formula	space group	system	expt.	theory	remark	ω$_{max}$(Γ) [1/cm]
PdCuBa$_2$Ge$_6$	Amm2, orthorhombic	-	-	MACE-MPA-0 (machine-learned potential)	without LO-TO splitting	182
rutile GeO2	P42/mnm	+3% shear strain between [001] and [110]	unstrained GeO2 (rutile-type, P42/mnm): highest zone-centre phonon 873 cm⁻¹ (300 K, micro-Raman spectroscopy)	rigid-ion Morse (force field)	without LO-TO splitting	976
K3Cu3P2	R-3m	-	-	GGA-PBEsol	without LO-TO splitting	376
ordered Cd$_{0.25}$Zn$_{0.75}$S$_{0.75}$Te$_{0.25}$	Cm, monoclinic	-	-	HSE06	without LO-TO splitting	301
MgRaPH	P3m1, trigonal	-	-	PET-MAD-S 1.6 (machine-learned potential)	without LO-TO splitting	1045
Zn$_2$BeMgTe$_4$	R3m, rhombohedral	-	-	PET-OMAD-S (machine-learned potential)	without LO-TO splitting	467
AlRuZr$_4$C$_2$	P-6m2, hexagonal	-	-	GGA-PBEsol	without LO-TO splitting	558
BaZnGa	P-6m2	-	-	HISS	without LO-TO splitting	163